Compound & Symmetry & Theory & Result & experiment \\
\hline
C12H18Cl2N2O2 & P-1, No. 2 & r2SCAN+rVV10 & electrons per atom (filled shells, N 2p) 2.9; band centre from the valence band top (filled shells, N 2p) -6.29 eV; electrons per atom (filled shells, Cl 3p) 5.7; band centre from the valence band top (filled shells, Cl 3p) -0.25 eV & - \\
KAgCrBr6 & P312 & r2SCAN+U+rVV10 & site moments (Ag) -0.28 μB; site moments (Cr) 2.90 μB; site moments (Br) -0.12 μB & - \\
Ba2As2S5 & Pca2_1, No. 29 & r2SCAN+rVV10 shifted to the HSE06 gap & refractive index at long wavelengths 2.56; electronic permittivity 6.54; refractive index at 589 nm 2.98; birefringence at long wavelengths 0.074; birefringence at 589 nm 0.370; onset of direct absorption at 1 per μm 2.04 eV & - \\
Nb5Ga2As & I4/mcm & r2SCAN meta-GGA & electrons per atom (filled shells, As 4s) 1.4; band centre from the Fermi level (filled shells, As 4s) -12.32 eV; electrons per atom (filled shells, As 4p) 3.5; band centre from the Fermi level (filled shells, As 4p) -4.58 eV & - \\
Ho3Ir2Ge3 & Cmcm, No. 63 & r2SCAN meta-GGA & interband ε2 (0.5 eV) 39; interband ε2 (0.75 eV) 39; interband ε2 (1 eV) 23; interband ε2 (1.25 eV) 21; interband ε2 (1.5 eV) 19; interband ε2 (2 eV) 14 & - \\
spinel Hf3N4 & - & r2SCAN meta-GGA & bulk modulus 230 GPa & Hf3N4 (I-43d): bulk modulus = 227 GPa (powder, compression measurements) \\
ZnV4(PO4)6 & P-1, No. 2 & r2SCAN+U & bulk modulus 106 GPa & - \\
RbMnScF6 & P312, No. 149 & r2SCAN+U & nearest neighbours (Sc–F) 2.02 Å; nearest neighbours (Mn–F) 2.13 Å; nearest neighbours (Rb–F) 2.84 Å & - \\
Y3Pt8Au & R3m, No. 160 & r2SCAN meta-GGA & absorption of a small sphere in water (400 to 700 nm) 13 μm²/μm³; absorption of a small sphere in water (700 to 1350 nm) 5.3 μm²/μm³ & - \\
KNd3Te8 & P2_1/c, No. 14 & r2SCAN+rVV10 & electron mass (along b) 0.32 m_e; electron mass (along c) 0.35 m_e; electron mass (normal to the bc plane) 4.3 m_e & - \\
Ba2YCu4O8 (Y124) & - & r2SCAN meta-GGA & shear modulus 50.3 GPa; Young's modulus 132 GPa; Poisson ratio 0.31; density 6.15 g/cm³; hydrostatic bulk modulus 112 GPa; universal anisotropy index 1.9 & density = 6.1 g/cm³, bulk modulus = 118 GPa (powder, neutron diffraction) \\
Rb2Cu2NpTe4 & C2/m, No. 12 & r2SCAN+rVV10 shifted to the HSE06 gap & refractive index at 589 nm (at 7° from a) 1.74; refractive index at 589 nm (at 10° from b) 2.66; refractive index at 589 nm (nearly perpendicular to the ab plane) 2.74 & - \\